Crystal; Space group; System; Functional; Remark; Result; measured
Ga4N2PAs; Pm; neutral Ga-on-As antisite, 32-atom cell, from the pure elements; r2SCAN; -; formation energy E_f 1.36 eV; -
Ag2MnSnS4; I-4; Ga_Sn, on 1 of 4 sublattice sites; r2SCAN; doubtful; "total spin magnetic moment of the cell 0.000 μB; maximum local spin moment 4.217 μB"; -
FeIr3Ga2; P4/mmm; -; PET-OMat-S (machine-learned potential); -; "Hill shear modulus 74.61 GPa; polycrystalline Young's modulus (Hill) 201.5 GPa; C11 296.3 GPa; C12 179.3 GPa; C13 193.5 GPa; C33 300.2 GPa"; -
Hf2ZrCoCu2Al3; Amm2; -; r2SCAN; -; "lattice parameter along the a axis 4.009 Å; b lattice parameter 11.18 Å; lattice parameter c 6.400 Å; density 8.281 g/cm³; avg. NN distance rNN 2.531 Å; minimum interatomic distance 2.481 Å"; -
In2SnBr2I2; C2/m; (110) slab, film thickness 12.4 Å; HSEsol; -; ionization potential 5.92 eV; -
TlSbO3; R-3; F_O, on 1 of 18 sublattice sites; r2SCAN; doubtful: the result may have an error that comes from the set-up or the analysis; average distance from the impurity site to the 2 nearest atoms 2.328 Å; -
MoRuAl4; Cmmm; -; PET-OMAD-S (machine-learned potential); -; lowest Γ-point phonon frequency excluding acoustic modes (imaginary reported as negative) 60.17 cm⁻¹; -
Mg2Cu; Fddd; -; PET-OMat-S (machine-learned potential); -; volume 18.0 Å3/atom; volume = 18.22 Å³/atom (diffraction)
NaAcPb2Se3S; Imm2; -; HSE06; -; average distance from Se to its 6 nearest neighbors 3.076 Å; -
K2MnHgCl6; P-1; (110) surface, 7.2 Å film; r2SCAN; not the ground state; maximum local spin moment 4.391 μB; -
ZrCo3Si2; P6/mmm; Ge_Si, on 1 of 12 sublattice sites; vdW-DF2; -; density of electronic states g(E) within roughly 0.4 eV on either side of the Fermi level 0.692 states/eV per atom; -
Mg4SnGeO8; F-43m; -; MACE-MPA-0 (machine-learned potential); -; "polycrystalline transverse sound velocity 4.222 km s⁻¹; Debye characteristic temperature from elastic data 627.8 K"; -
CoPt3Ni2; C2/m; (010) slab, film thickness 8.0 Å; PBEsol; -; vacuum work function 4.94 eV; -
Al2AsSb; I-42d; Ga_Al, on 1 of 20 sublattice sites; r2SCAN; -; substitution energy 0.23 eV; -
H2V2O5; C2/m; (100) slab, film thickness 6.0 Å; r2SCAN; -; CBM depth below vacuum 4.94 eV; -
MgRh2In; Fm-3m; (110) slab, film thickness 8.9 Å; LDA; doubtful; density of electronic states g(E) within roughly 0.2 eV on either side of the Fermi level 0.559 states/eV per atom; -